{"compound": "r-BN", "space_group": "R3m, No. 160", "system": "2D sheet, number of layers: 3", "method": "rSCAN", "computed smallest direct gap [eV]": 4.995, "measured": "BN (hexagonal (layered), P63/mmc): smallest direct gap 6.42 eV (film, 300 K, photocurrent excitation spectroscopy)"}
{"compound": "monoclinic HfZrO₄ (010)", "space_group": "Pc, No. 7", "system": "10.5 Å thick film", "method": "HSE06@PBE", "computed smallest direct gap [eV]": 5.872}
{"compound": "rhombohedral BaPbSSe (112̄0)", "space_group": "R3m, No. 160", "system": "9.0 Å thick film", "method": "GGA-PBEsol", "computed smallest direct gap [eV]": 2.068}
{"compound": "monoclinic NaO₃Cl (001)", "space_group": "P2₁/m, No. 11", "system": "12.4 Å thick film", "method": "HSE06@PBE", "computed smallest direct gap [eV]": 6.785}
{"compound": "monoclinic Ga₂Al₂P₃Cl₃", "space_group": "C2, No. 5", "method": "HSE06@PBE", "computed smallest direct gap [eV]": 1.979}
{"compound": "rock-salt LiI (110)", "system": "6.3 Å thick film", "method": "RPBE", "computed smallest direct gap [eV]": 3.257, "measured": "bulk LiI (Fm-3m): band gap 5.9 eV"}
{"compound": "rhombohedral InGaSSe", "space_group": "R3m, No. 160", "system": "2D sheet, number of layers: 2", "method": "PBE0@PBE", "computed smallest direct gap [eV]": 2.694}
{"compound": "zinc-blende SiGe", "space_group": "F-43m", "system": "(110) surface, 5.9 Å film, hydrogen-capped", "method": "r2SCANh", "computed smallest direct gap [eV]": 2.269}
{"compound": "monoclinic Ga₂PAs", "space_group": "C2/m, No. 12", "method": "PBEsol+D3", "computed smallest direct gap [eV]": 0.626, "measured": "GaP0.5As0.5 (alloy, F-43m): smallest direct gap 2.04 eV (polycrystal, 1e+17 carriers per cm³, 300 K, electroreflectance)"}
{"compound": "rock-salt MgSe", "space_group": "Fm-3m", "method": "HSE06@PBE", "computed smallest direct gap [eV]": 3.546, "measured": "MgSe (zinc blende, F-43m): band gap 4.05 eV (300 K)"}
{"compound": "rock-salt PbSe", "method": "HSE06 hybrid DFT", "computed smallest direct gap [eV]": 0.651, "measured": "smallest direct gap 0.29 eV (rocksalt, 300 K, direct)"}
{"compound": "WZ InAs", "method": "HSEsol", "computed smallest direct gap [eV]": 0.337, "measured": "InAs (wurtzite, P63mc): band gap 0.44 eV (nanostructure, 300 K, polarized photocurrent spectroscopy)"}
{"compound": "trigonal BeMgO₂ (112̄0)", "space_group": "P3m1, No. 156", "system": "6.1 Å thick film", "method": "DFT-LDA", "computed smallest direct gap [eV]": 3.513}
{"compound": "BaTe", "system": "(110) slab, around 10 angstroms thick, outermost barium swapped out for lead", "method": "HSE06@PBE", "computed smallest direct gap [eV]": 1.308}
{"compound": "SnO₂", "system": "(100) slab, ~11 Å thick", "method": "GGA-PBE", "computed smallest direct gap [eV]": 1.267}
{"compound": "rhombohedral Al₂O₃ (112̄0)", "space_group": "R3m, No. 160", "system": "4.5 Å thick film", "method": "HSE06@PBE", "computed smallest direct gap [eV]": 4.902, "measured": "bulk Al2O3 (α, R-3c): band gap 8.8 eV (300 K)"}